{"compound": "NbIrIn", "space_group": "P-62m", "method": "GGA-PBEsol", "formation enthalpy [eV per atom]": -0.29}
{"compound": "V3Cr2W7", "space_group": "Immm", "system": "+3.6% (100) biaxial strain", "method": "HSE", "mean density of states in a window of roughly ±0.4 eV centred on EF [states/eV per atom]": 0.426, "elastic strain energy [meV atom⁻¹]": 46.77, "mean in-plane stress σ∥ (positive = tensile) [GPa]": 13.17}
{"compound": "LuNi4Au", "space_group": "F-43m", "method": "HSE", "mean density of states in a window of roughly ±0.2 eV centred on EF [states/eV per atom]": 0.485}
{"compound": "GeTe2", "space_group": "Pbcn", "system": "+4.5% shear strain between [100] and [001]", "method": "r²SCAN", "elastic strain energy [meV atom⁻¹]": 4.762, "stress in shear [GPa]": 1.102}
{"compound": "BaTiO3", "space_group": "R-3", "observed": "BaTiO3 (P4mm): density = 6012 kg/m³", "method": "HSE", "mass density [g cm⁻³]": 5.397, "average nearest-neighbor distance [Å]": 2.039, "length of lattice vector a [Å]": 5.421, "c [Å]": 16.92, "⟨dNN⟩ (Ba site, 6-fold coordination) [Å]": 2.700}
{"compound": "Zr2MoPd", "space_group": "P4/mmm", "method": "GGA-PBEsol", "mean density of states in a window of roughly ±0.2 eV centred on EF [states/eV per atom]": 0.647, "avg. Fermi velocity vF [10⁵ m/s]": 3.675, "Hill shear modulus [GPa]": 50.56, "Hill-averaged Young's modulus [GPa]": 137.1, "elastic stiffness coefficient c11 [GPa]": 250.8, "elastic stiffness coefficient c12 [GPa]": 125.1}
{"compound": "MgCd2HgTe4", "space_group": "Amm2", "method": "HSE03", "computed energy gap [eV]": 1.03}
{"compound": "AuAg3", "space_group": "P-6m2", "method": "GGA-PBEsol", "computed energy gap [eV]": 0.00}
{"compound": "Zn6S3SeTe2", "space_group": "P3m1", "method": "r²SCAN", "average electron effective mass [mₑ]": 0.16}
{"compound": "ZnCd3SeTe3", "space_group": "R3m", "method": "N12", "V/N [Å^3/atom]": 31.6}
{"compound": "LiAgO2", "space_group": "C2/c", "method": "HSEsol+SOC", "remark": "without LO-TO splitting", "highest-frequency Γ mode without LO–TO splitting [1/cm]": 620}
{"compound": "Cu2ZnSnS2Se2", "space_group": "Fmm2", "method": "GGA-PBEsol", "computed energy gap [eV]": 0.00}
{"compound": "La3AlO", "space_group": "Pm-3m", "system": "under +2.25% shear between [110] and [001]", "method": "HSE", "lowest zone-center optical phonon frequency (negative if imaginary) [1/cm]": 96.23}
{"compound": "In2SnF4", "space_group": "I4/mmm", "method": "r²SCAN+rVV10", "lowest zone-center optical phonon frequency (negative if imaginary) [1/cm]": -51.16}
{"compound": "1T-TaS2", "space_group": "P-3m1", "observed": "TaS2 (Fmm2): volume = 35.06 Å³/atom (diffraction)", "method": "sX-LDA", "V/N [Å^3/atom]": 18.4}
{"compound": "AgMg2GaTe4", "space_group": "I-42m", "method": "GGA-PBEsol", "V/N [Å^3/atom]": 31.6}